DFT results

* Ga$_{2}$SiTe (I$\bar{4}$2d), temperature: 300: HSE06 hybrid DFT lattice thermal conductivity in its best direction at 300 K by the Boltzmann equation in HSE06 11.69 W/(m K), mean lattice thermal conductivity with one isotope of each element at 300 K by the Boltzmann equation in HSE06 11.53 W/(m K), share of the heat-carrying phonons' scattering that is by four-phonon collisions at 300 K by the Boltzmann equation in HSE06 9.5 %, free path beyond which half of the heat is carried at 300 K by the Boltzmann equation in HSE06 150.1 nm, lattice thermal conductivity along a at 300 K by the Boltzmann equation in HSE06 11.69 W/(m K), lattice thermal conductivity along b at 300 K by the Boltzmann equation in HSE06 11.69 W/(m K)
* theta-Al$_{2}$O$_{3}$, temperature: 300: HSE06 hybrid DFT lattice thermal conductivity in its best direction at 300 K by the Boltzmann equation in HSE06 48.72 W/(m K), mean lattice thermal conductivity with one isotope of each element at 300 K by the Boltzmann equation in HSE06 36.95 W/(m K), share of the heat-carrying phonons' scattering that is by four-phonon collisions at 300 K by the Boltzmann equation in HSE06 3.4 %, free path beyond which half of the heat is carried at 300 K by the Boltzmann equation in HSE06 51.2 nm, lattice thermal conductivity along a at 300 K by the Boltzmann equation in HSE06 27.49 W/(m K), lattice thermal conductivity along b at 300 K by the Boltzmann equation in HSE06 48.72 W/(m K); vs expt.: Al2O3 (R-3c): thermal conductivity 36.3 W/(m K) (in the basal plane, 295 K, beam-offset frequency-domain thermoreflectance)
* Ba$_{4}$MgSi$_{2}$N$_{6}$ (Fddd): HSE06 hybrid DFT lattice thermal conductivity in its best direction at 300 K by the Boltzmann equation in HSE06 5.01 W/(m K)
* HgZn$_{2}$Se$_{3}$ (mercury zinc selenide) (Cc): HSE06 hybrid DFT lattice thermal conductivity in its best direction at 300 K by the Boltzmann equation in HSE06 2.49 W/(m K)
* CuAl$_{3}$Sb$_{2}$Te$_{2}$ (P$\bar{4}$m2): HSE06 hybrid DFT lattice thermal conductivity in its best direction at 300 K by the Boltzmann equation in HSE06 16.20 W/(m K)
* In2GeSe (I-42d), temperature: 300: HSE06 hybrid DFT lattice thermal conductivity in its best direction at 300 K by the Boltzmann equation in HSE06 5.87 W/(m K), mean lattice thermal conductivity with one isotope of each element at 300 K by the Boltzmann equation in HSE06 5.81 W/(m K), share of the heat-carrying phonons' scattering that is by four-phonon collisions at 300 K by the Boltzmann equation in HSE06 16.0 %, free path beyond which half of the heat is carried at 300 K by the Boltzmann equation in HSE06 109.7 nm, lattice thermal conductivity along a at 300 K by the Boltzmann equation in HSE06 5.87 W/(m K), lattice thermal conductivity along b at 300 K by the Boltzmann equation in HSE06 5.87 W/(m K)
* YZnAsO (P4/nmm): HSE06 hybrid DFT lattice thermal conductivity in its best direction at 300 K by the Boltzmann equation in HSE06 6.53 W/(m K)
* alpha-Nd$_{2}$S$_{3}$: HSE06 hybrid DFT lattice thermal conductivity in its best direction at 300 K by the Boltzmann equation in HSE06 4.08 W/(m K)
* Hg$_{3}$SeS$_{2}$ (Cc), temperature: 300: HSE06 hybrid DFT (remark: k-mesh untested) lattice thermal conductivity in its best direction at 300 K by the Boltzmann equation in HSE06 0.93 W/(m K), mean lattice thermal conductivity with one isotope of each element at 300 K by the Boltzmann equation in HSE06 0.83 W/(m K), lattice thermal conductivity along a at 300 K by the Boltzmann equation in HSE06 0.80 W/(m K), lattice thermal conductivity along b at 300 K by the Boltzmann equation in HSE06 0.76 W/(m K), lattice thermal conductivity along c at 300 K by the Boltzmann equation in HSE06 0.87 W/(m K)
* La$_{2}$Sn$_{2}$O$_{7}$ (lanthanum tin oxide) (Fd$\bar{3}$m): HSE06 hybrid DFT lattice thermal conductivity in its best direction at 300 K by the Boltzmann equation in HSE06 6.53 W/(m K)
* SrCa2O3 (P-3m1), temperature: 300: HSE06 hybrid DFT lattice thermal conductivity in its best direction at 300 K by the Boltzmann equation in HSE06 9.15 W/(m K), mean lattice thermal conductivity with one isotope of each element at 300 K by the Boltzmann equation in HSE06 8.76 W/(m K), share of the heat-carrying phonons' scattering that is by four-phonon collisions at 300 K by the Boltzmann equation in HSE06 6.9 %, free path beyond which half of the heat is carried at 300 K by the Boltzmann equation in HSE06 29.2 nm, lattice thermal conductivity along a at 300 K by the Boltzmann equation in HSE06 9.15 W/(m K), lattice thermal conductivity along b at 300 K by the Boltzmann equation in HSE06 9.15 W/(m K)
* stannite-type Cu$_{2}$ZnGeSe$_{4}$, temperature: 300: HSE06 hybrid DFT lattice thermal conductivity in its best direction at 300 K by the Boltzmann equation in HSE06 6.10 W/(m K), mean lattice thermal conductivity with one isotope of each element at 300 K by the Boltzmann equation in HSE06 5.91 W/(m K), share of the heat-carrying phonons' scattering that is by four-phonon collisions at 300 K by the Boltzmann equation in HSE06 14.0 %, free path beyond which half of the heat is carried at 300 K by the Boltzmann equation in HSE06 161.6 nm, lattice thermal conductivity along a at 300 K by the Boltzmann equation in HSE06 6.10 W/(m K), lattice thermal conductivity along b at 300 K by the Boltzmann equation in HSE06 6.10 W/(m K); vs expt.: Cu2ZnGeSe4 (phase not stated): thermal conductivity 3.21 W/(m K) (300 K)
* Ca2BiMnO6 (P21/c), temperature: 300: HSE06 hybrid DFT (remark: without scattering by spins) lattice thermal conductivity in its best direction at 300 K by the Boltzmann equation in HSE06 2.25 W/(m K), mean lattice thermal conductivity with one isotope of each element at 300 K by the Boltzmann equation in HSE06 2.15 W/(m K), lattice thermal conductivity along a at 300 K by the Boltzmann equation in HSE06 2.05 W/(m K), lattice thermal conductivity along b at 300 K by the Boltzmann equation in HSE06 2.20 W/(m K), lattice thermal conductivity along c at 300 K by the Boltzmann equation in HSE06 2.25 W/(m K)
* AgAl3As2Se2 (P-4m2): HSE06 hybrid DFT lattice thermal conductivity in its best direction at 300 K by the Boltzmann equation in HSE06 4.14 W/(m K)
* Mg3ZnS4 (Pmn21), temperature: 300: HSE06 hybrid DFT lattice thermal conductivity in its best direction at 300 K by the Boltzmann equation in HSE06 14.43 W/(m K), mean lattice thermal conductivity with one isotope of each element at 300 K by the Boltzmann equation in HSE06 14.47 W/(m K), share of the heat-carrying phonons' scattering that is by four-phonon collisions at 300 K by the Boltzmann equation in HSE06 9.1 %, free path beyond which half of the heat is carried at 300 K by the Boltzmann equation in HSE06 96.8 nm, lattice thermal conductivity along a at 300 K by the Boltzmann equation in HSE06 14.16 W/(m K), lattice thermal conductivity along b at 300 K by the Boltzmann equation in HSE06 12.83 W/(m K)
* Hf(SO$_{4}$)$_{2}$ (Pnma): HSE06 hybrid DFT lattice thermal conductivity in its best direction at 300 K by the Boltzmann equation in HSE06 1.57 W/(m K)
* Ca$_{2}$HfO$_{4}$ (calcium hafnium oxide) (Pbca), temperature: 300: HSE06 hybrid DFT lattice thermal conductivity in its best direction at 300 K by the Boltzmann equation in HSE06 5.95 W/(m K), mean lattice thermal conductivity with one isotope of each element at 300 K by the Boltzmann equation in HSE06 5.33 W/(m K), share of the heat-carrying phonons' scattering that is by four-phonon collisions at 300 K by the Boltzmann equation in HSE06 6.3 %, free path beyond which half of the heat is carried at 300 K by the Boltzmann equation in HSE06 36.7 nm, lattice thermal conductivity along a at 300 K by the Boltzmann equation in HSE06 5.95 W/(m K), lattice thermal conductivity along b at 300 K by the Boltzmann equation in HSE06 5.06 W/(m K)
* Ag$_{2}$ZnSiO$_{4}$ (Pc), temperature: 300: HSE06 hybrid DFT lattice thermal conductivity in its best direction at 300 K by the Boltzmann equation in HSE06 1.10 W/(m K), mean lattice thermal conductivity with one isotope of each element at 300 K by the Boltzmann equation in HSE06 1.01 W/(m K), share of the heat-carrying phonons' scattering that is by four-phonon collisions at 300 K by the Boltzmann equation in HSE06 29.0 %, free path beyond which half of the heat is carried at 300 K by the Boltzmann equation in HSE06 15.3 nm, lattice thermal conductivity along a at 300 K by the Boltzmann equation in HSE06 1.06 W/(m K), lattice thermal conductivity along b at 300 K by the Boltzmann equation in HSE06 0.93 W/(m K)
* Li$_{5}$NbO$_{5}$ (lithium niobium oxide) (C2/m): HSE06 hybrid DFT lattice thermal conductivity in its best direction at 300 K by the Boltzmann equation in HSE06 5.30 W/(m K)
* epsilon-Zn(OH)$_{2}$: HSE06 hybrid DFT lattice thermal conductivity in its best direction at 300 K by the Boltzmann equation in HSE06 7.25 W/(m K)
* CdSiAsP (I2$_{1}$2$_{1}$2$_{1}$): HSE06 hybrid DFT lattice thermal conductivity in its best direction at 300 K by the Boltzmann equation in HSE06 9.84 W/(m K)
* La$_{4}$O$_{4}$Se$_{2}$S (Amm2): HSE06 hybrid DFT lattice thermal conductivity in its best direction at 300 K by the Boltzmann equation in HSE06 5.26 W/(m K)
* Na$_{2}$Ti$_{6}$O$_{13}$ (sodium titanium oxide) (C2/m): HSE06 hybrid DFT lattice thermal conductivity in its best direction at 300 K by the Boltzmann equation in HSE06 2.69 W/(m K)
* double perovskite Ba$_{2}$ScNbO$_{6}$: HSE06 hybrid DFT lattice thermal conductivity in its best direction at 300 K by the Boltzmann equation in HSE06 6.60 W/(m K)
* wolframite InTaO$_{4}$: HSE06 hybrid DFT lattice thermal conductivity in its best direction at 300 K by the Boltzmann equation in HSE06 15.38 W/(m K)
* BeGeP$_{2}$ (I$\bar{4}$2d): HSE06 hybrid DFT lattice thermal conductivity in its best direction at 300 K by the Boltzmann equation in HSE06 72.91 W/(m K)
* rocksaline MgMoN$_{2}$, temperature: 300: HSE06 hybrid DFT lattice thermal conductivity in its best direction at 300 K by the Boltzmann equation in HSE06 73.56 W/(m K), mean lattice thermal conductivity with one isotope of each element at 300 K by the Boltzmann equation in HSE06 73.08 W/(m K), share of the heat-carrying phonons' scattering that is by four-phonon collisions at 300 K by the Boltzmann equation in HSE06 1.7 %, free path beyond which half of the heat is carried at 300 K by the Boltzmann equation in HSE06 90.4 nm, lattice thermal conductivity along a at 300 K by the Boltzmann equation in HSE06 73.56 W/(m K), lattice thermal conductivity along b at 300 K by the Boltzmann equation in HSE06 73.56 W/(m K)
* Sc2Ti2O7 (C2/m), temperature: 300: HSE06 hybrid DFT lattice thermal conductivity in its best direction at 300 K by the Boltzmann equation in HSE06 8.52 W/(m K), mean lattice thermal conductivity with one isotope of each element at 300 K by the Boltzmann equation in HSE06 7.90 W/(m K), share of the heat-carrying phonons' scattering that is by four-phonon collisions at 300 K by the Boltzmann equation in HSE06 10.8 %, free path beyond which half of the heat is carried at 300 K by the Boltzmann equation in HSE06 43.7 nm, lattice thermal conductivity along a at 300 K by the Boltzmann equation in HSE06 8.52 W/(m K), lattice thermal conductivity along b at 300 K by the Boltzmann equation in HSE06 7.47 W/(m K)
* La$_{4}$O$_{4}$S$_{3}$ (Amm2): HSE06 hybrid DFT lattice thermal conductivity in its best direction at 300 K by the Boltzmann equation in HSE06 7.31 W/(m K)
* Li$_{4}$OsH$_{6}$ (lithium osmium hydride) (R$\bar{3}$c), temperature: 300: HSE06 hybrid DFT lattice thermal conductivity in its best direction at 300 K by the Boltzmann equation in HSE06 5.34 W/(m K), mean lattice thermal conductivity with one isotope of each element at 300 K by the Boltzmann equation in HSE06 4.36 W/(m K), share of the heat-carrying phonons' scattering that is by four-phonon collisions at 300 K by the Boltzmann equation in HSE06 9.3 %, free path beyond which half of the heat is carried at 300 K by the Boltzmann equation in HSE06 18.1 nm, lattice thermal conductivity along a at 300 K by the Boltzmann equation in HSE06 3.78 W/(m K), lattice thermal conductivity along b at 300 K by the Boltzmann equation in HSE06 3.78 W/(m K)
* Sc$_{2}$O$_{3}$ (scandium oxide) (R$\bar{3}$c): HSE06 hybrid DFT lattice thermal conductivity in its best direction at 300 K by the Boltzmann equation in HSE06 15.65 W/(m K)
* MgNi$_{2}$F$_{6}$ (magnesium nickel fluoride) (P4$_{2}$/mnm), temperature: 300, grain: 20: HSE06 hybrid DFT (remark: without scattering by spins) lattice thermal conductivity in its best direction at 300 K by the Boltzmann equation in HSE06 15.62 W/(m K), mean lattice thermal conductivity with one isotope of each element at 300 K by the Boltzmann equation in HSE06 13.03 W/(m K), lattice thermal conductivity along a at 300 K by the Boltzmann equation in HSE06 11.48 W/(m K), lattice thermal conductivity along b at 300 K by the Boltzmann equation in HSE06 11.48 W/(m K), lattice thermal conductivity along c at 300 K by the Boltzmann equation in HSE06 15.62 W/(m K)